Calculated properties

1. BeSe (space group P-3m1): r2SCAN+rVV10 shifted to the HSE06 gap long-wavelength index of refraction 2.30, high-frequency dielectric constant 5.27, n at 589 nm 2.37, birefringence Δn at long wavelengths 0.029, Δn at 589 nm 0.032, Abbe value 25 [observed: BeSe (F-43m): electronic permittivity = 6.1]
2. monoclinic Mo₄Bi₂BaO₁₆ (space group C2/c, #15): r2SCAN shifted to the HSE06 gap with spin–orbit coupling long-wavelength index of refraction 2.23, high-frequency dielectric constant 4.99, n at 589 nm 2.32, birefringence Δn at long wavelengths 0.039, Δn at 589 nm 0.053, Abbe value 18
3. monoclinic InFe₂I₈ (space group Cm, #8): r2SCAN+U+rVV10 shifted to the HSE06 gap long-wavelength index of refraction 2.37, high-frequency dielectric constant 5.60, n at 589 nm 2.60, birefringence Δn at long wavelengths 0.201, Δn at 589 nm 0.469, direct absorption onset at α = 1 μm⁻¹ 1.47 eV
4. monoclinic AuCs₆Cl₅ (space group C2/m, #12): r2SCAN+rVV10 shifted to the HSE06 gap long-wavelength index of refraction 1.69, high-frequency dielectric constant 2.85, n at 589 nm 1.73, birefringence Δn at long wavelengths 0.000, Δn at 589 nm 0.001, Abbe value 23